First-principles data

Eu2O6S (C2/c, No. 15)
functional: r²SCAN+rVV10
cell parameter a: 13.777 Å
cell length b: 4.165 Å
cell length c: 8.070 Å
β angle: 107.40 degrees

AuLaSb2 (P4/nmm, No. 129)
functional: revPBE
cell parameter a: 4.507 Å
cell length c: 10.690 Å
experimental value: a = 4.434, c = 10.472 Å (tetragonal ZrCuSi2 type, powder XRD)

rock salt AgF
functional: revTPSS
cell parameter a: 4.911 Å
experimental value: a = 4.936 Å (NaCl structure)

BiTaO4 (Pnna)
functional: HSE06
cell parameter a: 5.661 Å
cell length b: 11.801 Å
cell length c: 4.985 Å
experimental value: a = 5.638, b = 11.773, c = 4.961 Å (diffraction, on the paper's own axes)

rock salt NaBr (Fm-3m, No. 225)
functional: PBEsol
cell parameter a: 5.931 Å
experimental value: a = 5.96 Å (rock-salt (B1), 298 K)

InBa3S4Cl (I4/mcm, No. 140)
functional: SCAN
cell parameter a: 8.390 Å
cell length c: 14.468 Å
experimental value: a = 8.361, c = 14.381 Å (296 K, diffraction)

sulvanite Cu3NbS4 (P-43m)
functional: r2SCAN
cell parameter a: 5.488 Å
experimental value: a = 5.5 Å (X-ray diffraction)

CsScSe2O6 (Pnma, No. 62)
functional: MS2
cell parameter a: 17.733 Å
cell length b: 5.626 Å
cell length c: 7.072 Å
experimental value: a = 17.48, b = 5.604, c = 6.992 Å (298 K, diffraction, on the paper's own axes)

L12 YPt3 (Pm-3m)
functional: r²SCAN+rVV10
cell parameter a: 4.079 Å
experimental value: a = 4.075 Å (ordered Cu3Au type)

CsH2PO4 (P21/m, No. 11)
functional: r2SCAN
cell parameter a: 4.914 Å
cell length b: 6.282 Å
cell length c: 7.935 Å
β angle: 108.64 degrees
experimental value: a = 7.912, b = 6.383, c = 4.88 Å (X-ray diffraction, on the paper's own axes)

delafossite GaCuO2
functional: MS2
cell parameter a: 2.971 Å
cell length c: 17.158 Å
experimental value: a = 2.97, c = 17.17 Å (3-layer polytype, powder)

CuDyGe (P63mc, No. 186)
functional: r2SCAN
cell parameter a: 4.212 Å
cell length c: 7.305 Å
experimental value: a = 4.231, c = 7.179 Å (polycrystal, 300 K, powder XRD)

iodargyrite (AgI)
functional: PBEsol
cell parameter a: 4.562 Å
cell length c: 7.450 Å
experimental value: a = 4.58, c = 7.494 Å (wurtzite, 298 K)

EuO (Fm-3m, No. 225)
functional: r2SCAN
cell parameter a: 5.039 Å
experimental value: a = 5.16 Å (B1 (NaCl))

Mn2CaO4 (Pbcm, No. 57)
functional: PBE0
cell parameter a: 3.172 Å
cell length b: 9.988 Å
cell length c: 9.655 Å
experimental value: a = 3.127, b = 9.899, c = 9.627 Å (2 K, diffraction, on the paper's own axes)

CdNa2Ge2S6 (Cc, No. 9)
functional: r²SCAN+D3
cell parameter a: 7.222 Å
cell length b: 12.607 Å
cell length c: 11.547 Å
β angle: 98.49 degrees